Simulation summary

Q: What does GGA-PBE give for rhombohedral Al4C2Si (R-3m, no. 166)?
A: The minimum optical phonon frequency ω_min at the Γ point (imaginary modes negative) is 140.0 cm^-1.

Task: estimate the HSEsol result for orthorhombic ordered Hf0.75Zr0.25O2 (Amm2, no. 38).
Answer: theoretical width of the largest electronic gap close to E_F 5.977 eV and theoretical ε(lowest unoccupied) − ε(highest occupied) 5.977 eV

Task: estimate the HSEsol result for a (001)-oriented film of aluminum tantalate (ca. 10 Å thick, outermost oxygen exchanged for tellurium).
Answer: E_vac − E_CBM 4.14 eV

Task: estimate the GGA-PBEsol result for the point defect As(Ga)^× (site 3 of 3) in monoclinic ordered Ga0.5Al0.5As (Cm, no. 8) (vs. pure elements, 36 atoms/cell).
Answer: formation enthalpy 1.92 eV

Task: estimate the GGA-PBE result for MoCr2Si6 (C222).
Answer: heat of formation -0.36 eV per atom

Q: What does PBE+D3(BJ) give for a sheet of WMoS2Se2 (Cm) (2 layers)?
A: The theoretical minimum direct energy gap is 1.431 eV.
In experiments on WMoS2Se2 (alloy, P63/mmc), the optical gap is 1.74 eV (nanostructure, UV-Vis absorbance).

Task: estimate the r2SCAN+rVV10 result for the point defect Cu(Mg) in cubic magnesium silicide (substituted fraction x = 1/32) (remark: doubtful).
Answer: substitution energy 1.23 eV

Q: What does PET-OMat-S (machine-learned potential) give for tetragonal La2Ni2In(100) surface (P4/mbm, no. 127) (3.8 Å thick layer)?
A: The E_surf is 0.89 J m⁻².

Task: estimate the MACE-MPA-0 (machine-learned potential) result for monoclinic ordered Si2.5Ge1.5C (Cm, no. 8).
Answer: K_0 91 GPa

Q: What does revPBE give for tetragonal Fe2CoPd(110) surface (P4/mmm, no. 123) (7.6 Å thick layer) (remark: doubtful)?
A: The spin polarization near E_F is -56.27 %.

Q: What does rVV10 give for Bi substituting for Se in PdSe2 (Pa-3) (1 in 16)?
A: The length of lattice vector a is 6.371 Å, the ⟨d⟩ from the doped site to its 4 NNs is 2.763 Å and the per-atom volume change ΔV/V_0 is 1.641 %.

Q: What does rev-vdW-DF2 give for trigonal Pt3SSe5 (P3m1, no. 156)?
A: The length of lattice vector a is 3.750 Å and the unit cell dimension c is 14.89 Å.

Q: What does PBE+D3(BJ) give for the (10-10) surface of cinnabar CdTe (P3121) (13.1 Å film) (remark: doubtful: it includes the strain energy of another functional's geometry)?
A: The E_surf is 0.64 J m⁻².

Q: What does GGA-PBEsol give for orthorhombic AlB2N3 (Cmc21, no. 36)?
A: The maximum zone-centre phonon frequency ω_max of the modelled cell is 996.1 cm^-1 and the energy of mixing ΔE_mix (reference states: AlN and BN, both in space group P63mc) is 150.2 meV atom⁻¹.

Q: What does GGA-PBEsol give for the point defect V(As)^× (next to 6 Ag and 3 Ca) in trigonal CaAgAs (P31m, no. 157) (27 atoms per supercell) (remark: doubtful)?
A: The total spin moment per cell is 0.001 μB and the max. atomic spin moment m_s is 0.000 μB.

Q: What does GGA-PBEsol give for Heusler ScCu2In?
A: The length of lattice vector a is 6.308 Å, the density ρ is 7.591 g/cm³, the average distance from each atom to its closest neighbor is 2.731 Å and the min. internuclear distance is 2.731 Å.
Measurements on it find a = 6.362 Å (diffraction).

Q: What does DFT-LDA give for monoclinic ordered Sn0.5Ge1.5SiN4 (Pm, no. 6)?
A: The theoretical width of the largest electronic gap close to E_F is 2.148 eV and the theoretical ε(lowest unoccupied) − ε(highest occupied) is 2.148 eV.

Task: estimate the r2SCAN meta-GGA result for L12 FeCu3 (remark: not the ground state; doubtful: it includes the strain energy of another functional's geometry).
Answer: mixing energy relative to Fe and Cu in the Fm-3m structure 33.12 meV atom⁻¹

Task: estimate the GGA-PBE result for trigonal Sn2Pb3Si3(11-20) surface (P3m1, no. 156) (4.4 Å thick layer).
Answer: average distance from each atom to its closest neighbor 2.638 Å, height difference between the highest and lowest nuclei in the film 3.929 Å and min. internuclear distance 2.274 Å

Task: estimate the rev-vdW-DF2 result for the point defect Cl(Se) (next to 3 Nb) in hexagonal NbWSe4 (P-6m2, no. 187) (substituted fraction x = 1/16).
Answer: DOS near E_F (about ±0.4 eV) 0.313 states/eV per atom

Q: What does DFT-LDA give for hexagonal silica (P6222, no. 180)?
A: The theoretical electronic band gap is 5.46 eV.
Experiment gives SiO2 (amorphous, fused silica) a band gap of 8.9 eV.

Q: What does GGA-PBEsol give for orthorhombic VNbS4(010) surface (Cmmm, no. 65) (8.3 Å thick layer)?
A: The average distance from each atom to its closest neighbor is 2.278 Å, the height difference between the highest and lowest nuclei in the film is 8.059 Å and the min. internuclear distance is 2.191 Å.

Q: What does r2SCAN meta-GGA give for GeSi3C3Sn (P3m1) (remark: doubtful: it includes the strain energy of another functional's geometry)?
A: The heat of formation is 0.36 eV per atom.

Q: What does HSE06@PBE give for the (11-20) surface of α-AgGaO2 (R-3m) (9.0 Å film)?
A: The E_vac − E_VBM is 6.24 eV.

Q: What does GGA-PBE give for the (11-20) surface of Al2PAs (R3m) (7.9 Å film)?
A: The theoretical electronic band gap is 1.28 eV.

Q: What does PBE+D3(BJ) give for the point defect Te(Se)^× (3-fold site) in a sheet of ordered Bi2Te1.5Se1.5 (20 atoms per supercell) (remark: doubtful)?
A: The E_vac − E_VBM is 5.63 eV.

Task: estimate the PET-OMat-S (machine-learned potential) result for TaNbBi2 (Imm2).
Answer: V/N 23.3 Å3/atom

Q: What does SCAN give for rhombohedral PbCSi6 (R3m, no. 160)?
A: The DOS near E_F (about ±0.4 eV) is 0.176 states/eV per atom.

Q: What does GGA-PBE give for simple cubic germanium(111) surface (Pm-3m, no. 221) (6.2 Å thick layer)?
A: The DOS near E_F (about ±0.2 eV) is 0.760 states/eV per atom.

Task: estimate the PBE+D3 result for a two-dimensional (2D) nanosheet of monoclinic ordered Mg0.5Cd0.5Cl2 (C2/m, no. 12) (1 layer thick) (remark: doubtful: it includes the strain energy of another functional's geometry).
Answer: heat of formation -1.51 eV per atom

Q: What does GGA-PBEsol give for orthorhombic Hf2Ta3C5(010) surface (Immm, no. 71) (9.0 Å thick layer)?
A: The average distance from each atom to its closest neighbor is 2.166 Å, the height difference between the highest and lowest nuclei in the film is 6.871 Å and the min. internuclear distance is 2.041 Å.

Task: estimate the GGA-PBEsol result for trigonal NiAuCu2In2(11-20) surface (P3m1, no. 156) (6.6 Å thick layer).
Answer: E_surf 1.07 J m⁻²